First-principles data

Q: What does rVV10 give for palmierite-type strontium phosphate?
A: The aggregate shear modulus is 46.5 GPa, the orientation-averaged Young's modulus is 120 GPa, the orientation-averaged Poisson's ratio is 0.289, the C11 is 153 GPa, the C12 is 65.4 GPa and the C13 is 55.8 GPa.

Q: What does PBE give for NiSO4·H2O in C2/c (remark: in its own antiferromagnetic order)?
A: The total magnetic moment per atom is 0.00 Bohr magnetons per atom.

Q: What does revTPSS give for rhombohedral YFe3 in R-3m, No. 166?
A: The total magnetic moment per atom is 1.35 Bohr magnetons per atom.
Measurements on it find a net moment of 1.22 μB/atom (at a low temperature).

Q: What does r2SCAN0 give for rock-salt lead telluride (remark: negative for an imaginary frequency, so the structure is unstable in this method; without LO-TO splitting)?
A: The ω_max(Γ) is -28 cm⁻¹.
Experimentally, it has a highest zone-centre phonon of 31.46 cm⁻¹ (rocksalt, 296 K, inelastic neutron scattering).

Q: What does vdW-DF-cx give for K2S in Fm-3m?
A: The mean atomic volume is 33.4 Å³ per atom.
Measurements on K2S (Fm-3m) find a volume of 33.65 Å³/atom (diffraction).

Q: What does HSE06 give for sellaite (magnesium fluoride)?
A: The static relative permittivity is 5.3.
In experiments on it, the static permittivity is 5.165 (tetragonal, at 32.9 GHz).

Q: What does r2SCANh give for Heusler Ni2MnIn?
A: The total magnetic moment per atom is 1.50 Bohr magnetons per atom.
Measurements on it find a saturation moment per atom of 1.11 μB (L2_1).

Q: What does HSEsol give for Ca3ZrSi2O9 in P21/c?
A: The theoretical smallest valence-to-conduction band separation at the same k-point is 6.54 eV.